First-principles data

* (211) Ho₂InGe₂ surface (space group P4/mbm, tetragonal): r2SCAN meta-GGA work function φ 3.94 eV
* Ca₅La₂Ti₈O₂₄ (space group Pm, monoclinic), hydrogen interstitial: r²SCAN, against HSE06's band edges defect formation energy of the +1 hydrogen interstitial at the valence band edge with respect to gaseous H₂ -2.84 eV
* BiGeSbO₆ (space group P3̄1c, trigonal): HSE06 hybrid DFT computed bandgap 3.79 eV
* La2GaN3 (space group C2/c), Cu on La's site: r²SCAN, against HSE06's band edges donor level below the CBM 1.77 eV, acceptor transition level relative to the valence band maximum 0.85 eV, depth of the deepest Cu level 0.95 eV
* (010) silver tetraiodobismuthate surface (space group P2/c, monoclinic): r²SCAN+D4 specific surface energy 0.17 J/m^2
* (112̄6) Pb₂AlNbO₆ surface (space group Fm3̄m, cubic): r2SCAN meta-GGA specific surface energy 0.94 J/m^2
* MgHg2 (space group P63/mmc): r²SCAN+rVV10 volume per atom 21.9 Å³/atom [experiment: MgHg2 (I4/mmm): volume 21.60 Å³/atom (diffraction)]
* (102) Ba₃Cd₄O₇ surface (space group C2/m, monoclinic): r2SCAN meta-GGA VBM depth below vacuum 4.30 eV
* Sc9Rh12Hg5 (space group Cmmm), (010) surface: r2SCAN meta-GGA (remark: on (010), O nearest to Hg, H to Rh) r²SCAN barrier height Eb for dissociative chemisorption of gaseous H₂O 1.58 eV, kinetic barrier to dissociation of surface-bound H₂O with the r2SCAN meta-GGA 1.74 eV, r2SCAN transition-state energy for H₂O dissociation 1.58 eV
* (112) TiPt₅Al surface (space group P4/mmm, tetragonal): r2SCAN meta-GGA work function φ 5.23 eV
* RbAgSiTe3 (space group C2/m): r²SCAN+rVV10 density 4.65 g/cm³, atomisation energy per atom 3.14 eV/atom
* ZrSe5 (space group Cmcm): optB86b-vdW density 5.14 g/cm³, energy above the convex hull of competing phases 19 meV/atom, density of states at the Fermi energy 0.01 per eV per atom